First-principles data

| compound | symmetry | case | experiment | method | atomic volume [Å³ per atom] |
|---|---|---|---|---|---|
| AgSbSe2 | P3m1 | - | - | LDA | 28.0 |
| bayerite (H<sub>3</sub>AlO<sub>3</sub>) | - | - | - | PET-OMat-S+D3(BJ) (machine-learned potential) | 7.2 |
| SiTe<sub>2</sub> | Ibam | - | - | rev-vdW-DF2 | 34.3 |
| NaCrSe<sub>2</sub> | R-3m | - | volume 20.50 Å³/atom (300 K, diffraction) | MACE-MPA-0 (machine-learned potential) | 21.3 |
| Hg2SSe | P63mc | - | - | PBE | 28.9 |
| Ni<sub>3</sub>CuSn<sub>2</sub> | P-6m2 | - | - | AM05 | 13.7 |
| Ti<sub>4</sub>Pt<sub>3</sub>NiSi<sub>8</sub> | Pm | under uniaxial strain of -1% in the [001] direction | - | PBE | 15.3 |
| CuBiS2 | Amm2 | - | CuBiS2 (Pnma): volume 21.85 Å³/atom (diffraction) | vdW-DF-C09 | 20.1 |